Compound; Symmetry; Functional; Remark; Result; lab value
Mg3Bi2; Ia-3; DFT-HSE06; -; "calculated smallest direct gap 1.02 eV; calculated band gap in the presence of spin-orbit coupling 0.39 eV"; Mg3Bi2 (amorphous): optical gap 0.42 eV (film, annealed at 200 K, 40.4 at.% Bi, optical absorption)
Zn₂Sn₂As₃P; #5; DFT-HSE06; -; calculated smallest direct gap 0.91 eV; -
sulvanite Cu3NbSe4; P-43m; DFT-HSE06; -; calculated smallest direct gap 2.74 eV; smallest direct gap 2.45 eV (powder, optical absorption)
Ag₄Hg₃Sn₂Se₉; #1; DFT-HSE06; -; "calculated smallest direct gap 0.79 eV; calculated band gap in the presence of spin-orbit coupling 0.74 eV"; -
lithium lead iodide; #148; DFT-HSE06; -; "calculated smallest direct gap 3.61 eV; calculated band gap in the presence of spin-orbit coupling 2.65 eV"; -
chalcopyrite MgSnAs₂; #122; DFT-HSE06; -; "calculated smallest direct gap 1.25 eV; calculated band gap in the presence of spin-orbit coupling 1.16 eV"; -
HgBe₂Te₃; #9; DFT-HSE06; -; calculated smallest direct gap 2.29 eV; -
ZrSnF₆; #225; HSEsol; -; "calculated smallest direct gap 5.55 eV; calculated band gap in the presence of spin-orbit coupling 5.48 eV; ρ 3.18 g cm⁻³; energy relative to competing phases 49 meV atom⁻¹"; ZrSnF6 (phase not stated): density 4.21 g/cm³ (298 K)
Cu2ZnIn2S5; C2221; DFT-HSE06; -; "calculated smallest direct gap 1.45 eV; calculated band gap in the presence of spin-orbit coupling 1.45 eV"; -
ZnBeGe₂N₄; #31; DFT-HSE06; -; "calculated smallest direct gap 3.85 eV; ρ 5.63 g cm⁻³; energy relative to competing phases 23 meV atom⁻¹"; -
ordered inverse spinel magnesium gallate; #91; DFT-HSE06; -; "calculated smallest direct gap 4.90 eV; calculated band gap in the presence of spin-orbit coupling 4.76 eV; ρ 5.35 g cm⁻³; energy relative to competing phases -42 meV atom⁻¹"; MgGa2O4 (spinel, Fd-3m): density 5.298 g/cm³ (X-ray density)
MoAs₂O₆; #42; DFT-HSE06; -; "calculated smallest direct gap 3.42 eV; calculated band gap in the presence of spin-orbit coupling 2.92 eV"; -
In2SeS2; I41/amd; DFT-HSE06; -; "calculated smallest direct gap 1.42 eV; calculated band gap in the presence of spin-orbit coupling 1.28 eV"; -
BiAlTeO₆; #163; DFT-HSE06; -; calculated smallest direct gap 4.00 eV; -
dysprosium niobate; #88; DFT-HSE06; 4f levels left out; "calculated smallest direct gap 5.62 eV; calculated band gap in the presence of spin-orbit coupling 5.45 eV"; DyNbO4 (monoclinic fergusonite, C2/c): band gap 4.9 eV (powder, 300 K, diffuse reflectance), band gap 4.93 eV (powder, UV-vis diffuse reflectance)
Ba₂SrMoO₆; #14; DFT-HSE06; -; "calculated smallest direct gap 3.69 eV; calculated band gap in the presence of spin-orbit coupling 3.61 eV"; -